DFT results

[DFT (r2SCAN)] Y2OTe2 [P-6m2]: hole effective mass mh* harmonically averaged over directions = 0.564 m_0
[DFT-PBEsol] Zn5S2Se2Te [I-4m2], +3% uniaxial strain along [001] (remark: doubtful): direction-averaged optical dielectric constant = 7.506, static refractive index n(0) averaged over directions = 2.740
[MACE-MPA-0 (machine-learned potential)] ZnV2Se4 [Fd-3m]: lowest zone-center optical phonon frequency (negative if imaginary) = -54.14 1/cm
[PET-MAD-S 1.6 (machine-learned potential)] ZrTiSi2 [Cmmm]: ΔHf = -0.5 eV/atom
[DFT-PBE] NaCl (sodium chloride): average volume per atom = 23 Å³/atom [measured: volume 22.43 Å³/atom (diffraction)]
[DFT-PBE] Al2NP [P-4m2], (110) biaxial strain, ε = +0.8% (remark: doubtful): near-Fermi-level density of states (DOS, window half-width ≈ 0.2 eV) = 0.084 states/eV per atom
[DFT (r2SCAN)] W3GeSi5 [Fmm2], under 8 GPa pressure (remark: doubtful: the average over energy may be far from the value at the Fermi level itself, and can even change the other way): near-Fermi-level density of states (DOS, window half-width ≈ 0.2 eV) = 0.069 states/eV per atom
[PET-OMat-S (machine-learned potential)] MnFeNi6 [P4/mmm], +2.4% biaxial (001) strain at constant perpendicular cell length: E_strain = 15.07 meV/atom, average in-plane normal stress (+ tensile, − compressive) = 8.494 GPa
[PET-MAD-S 1.6 (machine-learned potential)] rocksalt scandium nitride, +2.4% [110] uniaxial strain, lateral dimensions fixed: lowest zone-center optical phonon frequency (negative if imaginary) = 327.9 1/cm
[GFN1-xTB (tight binding)] TiMo2ReS8 [Pmm2], +1% biaxial strain in the (010) plane: near-Fermi-level density of states (DOS, window half-width ≈ 0.4 eV) = 0.578 states/eV per atom
[SevenNet-l3i5 (machine-learned potential)] IrCo3 [Cmmm], (001) biaxial strain, ε = -3%: average volume per atom = 11 Å³/atom
[DFT-PBE] Na2TaNbO6 [R-3], -3% [0001] uniaxial strain, lateral dimensions fixed: calculated electronic band gap = 2.4 eV
[DFT-PBE] HfSiO4 (hafnium silicate) [Cmmm], -0.75% [001] uniaxial strain: longest center-to-vertex distance in the Hf coordination polyhedron = 2.111 Å, mean ε_trans = 0.222 %
[DFT-PBE] ordered Zr0.5Hf0.5O2 [P-4m2], +3.6% [110] uniaxial strain, lateral dimensions fixed (remark: without LO-TO splitting): ω_max(Γ) = 607 1/cm
[DFT-PBE] TiTa [Pm-3m]: average volume per atom = 18 Å³/atom
[r2SCAN+rVV10] TiPt2CoSi4 [Pm] (remark: doubtful: it includes the strain energy of another functional's geometry): ΔHf = -0.5 eV/atom
[DFT (r2SCAN)] LiCaGa [P-6m2], -2.4% biaxial strain in the (0001) plane: average in-plane normal stress (+ tensile, − compressive) = -1.996 GPa
[DFT-PBEsol] ordered Ba0.5Ca0.5Si2 [C2221]: near-Fermi-level density of states (DOS, window half-width ≈ 0.4 eV) = 0.234 states/eV per atom
[HSE06@PBE] InS (indium monosulfide) [R3m], under 1.5 GPa pressure: calculated electronic band gap = 1.4 eV [measured: InS (Pnnm) at ambient pressure: band gap 1.9 eV (single crystal, 300 K, optical measurements)]
[PW91] ordered Sc0.8In0.2N [R-3m], (0001) biaxial strain, ε = +0.8%: calculated lowest direct bandgap = 1.478 eV
[HSE06@PBE] 10H-zinc sulphide [P63mc], (0001) biaxial strain, ε = +1.5%: calculated lowest direct bandgap = 3.225 eV [measured: unstrained ZnS (cubic, F-43m): band gap 3.8 eV (single crystal)]
[Tersoff (force field)] Si3C [R3m] (remark: without LO-TO splitting): ω_max(Γ) = 881 1/cm
[GFN1-xTB (tight binding)] γ-silicon nitride [Fd-3m], (110) biaxial strain, ε = -1.6%: calculated electronic band gap = 4.4 eV [measured: unstrained Si3N4 (cubic spinel, Fd-3m): band gap 4.8 eV (powder, soft X-ray absorption and emission spectroscopy)]
[DFT (r2SCAN)] HfMo [Cmmm]: near-Fermi-level density of states (DOS, window half-width ≈ 0.2 eV) = 0.969 states/eV per atom, Fermi-surface average of vF = 5.594 10⁵ m/s